PET-MAD-S 1.6 (machine-learned potential) run on indium gallium antimonide (In5GaSb6) in Cm, No. 8 finished: volume = 33.9 Å3/atom
PBEsol run on NiSbS in P213, No. 198, under biaxial strain of +1.6% in the (001) plane finished: volume = 17.1 Å3/atom; vs lab value: unstrained NiSbS (P213): volume 17.41 Å³/atom (diffraction)
revTPSS run on manganese ruthenium platinum carbide (Mn6RuPtC2) in P4/mmm, No. 123, at the lattice parameters of Mn6RuPtN2 (remark: doubtful) finished: density of states within about 0.2 eV of the Fermi energy = 0.702 states/eV per atom, DOS spin polarization near EF = 24.86 %, highest spin moment of any atom = 3.135 μB
PBEsol run on Ga4Br7 in R-3m, -0.75% biaxial strain in the (0001) plane finished: harmonic average of the effective mass of holes over crystal directions = 1.956 m_e, strain energy per atom = 0.437 meV per atom, average in-plane normal stress (+ tensile, − compressive) = -0.283 GPa